Computed values

We ran HSE on orthorhombic InLiO4Sn (No. 74) and found that its theoretical band gap is 3.9 eV.
When cubic Cs2I6TlY (No. 225) is calculated with HSE, the theoretical band gap is 3.9 eV.
We ran DD-r2SCANH on Si3ON3H (P21) and found that its theoretical band gap is 8.7 eV.
When infinite-layer SrCuO2 (P4/mmm) is calculated with HSE06+D3, the theoretical band gap is 2.2 eV. In the lab, SrCuO2 (Cmcm) shows a band gap of 1.42 eV (single crystal, 300 K, polarized absorption).
When cubic Cl2KTl (No. 227) is calculated with r2SCAN+rVV10, the theoretical band gap is 4.2 eV.
We ran r²SCAN on monoclinic Cl2CuFRb (No. 15) and found that its theoretical band gap is 1.2 eV.
When orthorhombic FeNbSi (No. 62) is calculated with GGA-PBE, the theoretical band gap is 0.0 eV.
When orthorhombic CrLi2N2 (No. 72) is calculated with HSE, the theoretical band gap is 1.7 eV.